First-principles data

Q: What does r²SCAN give for PtPd3CuAl3 (P4mm) (-2.4% biaxial strain in the (100) plane)?
A: The volume is 14 Å³ per atom.

Task: estimate the PBE result for VTaO5 (Cm, #8).
Answer: volume 13 Å³ per atom
When VTaO5 (Pnma) is measured, the volume is 16.19 Å³/atom (diffraction).

Q: What does PBEsol+U give for nickel phosphorus trisulfide (C2/m, #12) (+3% biaxial strain in the (001) plane)?
A: The largest spin moment on one atom is 1.406 μB.
In experiments on unstrained NiPS3 (monoclinic layered honeycomb, C2/m), the ordered moment is 1.05 μB (for Ni, quoted from earlier experiment).

Q: What does rSCAN give for SnHfO4 (P-4m2, #115) (remark: doubtful: it includes the strain energy of another functional's geometry)?
A: The formation energy is -2.8 eV per atom.